Within r2SCAN+D3(BJ)-ATM, CO2 (P42/mnm) is found to have a cell volume per atom of 14.1 Å³ per atom. In the lab, CO2 (Pa-3) shows a volume of 14.82 Å³/atom (150 K, diffraction). Within GGA-PBEsol, Sc₆CuTeSe (P6̄) is found to have a cell volume per atom of 20.2 Å³ per atom. Within r2SCAN+D3(BJ), HfSn₄S₈Se₂ (C2/m) ((001)-plane biaxial strain: -1.5%) is found to have a cell volume per atom of 23.3 Å³ per atom. Within r²SCAN, Ge₂SnSiO₈ (Pmmm) (+1% uniaxial deformation along [001]) is found to have a cell volume per atom of 9.7 Å³ per atom. Within GGA-PBEsol, NiAs-type niobium monosulfide is found to have a cell volume per atom of 15.1 Å³ per atom. Measurements on it find a volume of 15.42 Å³/atom (diffraction). VCo (Pm3̄m) (-1.5% uniaxial deformation along [111]) was studied in r²SCAN, where its cell volume per atom equals 12.0 Å³ per atom. corundum-type Mg4Ta2O9 (P-3c1) (at 3 GPa) was studied in r²SCAN, where its cell volume per atom equals 10.6 Å³ per atom. As measured, Mg4Ta2O9 (P-3c1) at ambient pressure has a volume of 10.82 Å³/atom (diffraction). YScAl4 (Pmma) was studied in SevenNet-l3i5 (machine-learned potential), where its cell volume per atom equals 19.3 Å³ per atom. Within GGA-PBEsol, IrSiP (Pmn21) (+1.5% biaxial strain in the (010) plane) is found to have a cell volume per atom of 15.2 Å³ per atom. Within SevenNet-0 (machine-learned potential), Sn₃Ge₄Si₃ (Imm2) ((001)-plane biaxial strain: +1.5%) is found to have a cell volume per atom of 26.4 Å³ per atom. Within r²SCAN, Hg₄MgSe₄Te (Imm2) is found to have a cell volume per atom of 30.3 Å³ per atom. Within HSE, In₃GaAl₄SbAs₇ (Pm) ((100)-plane biaxial strain: +1.2%) is found to have a cell volume per atom of 26.0 Å³ per atom.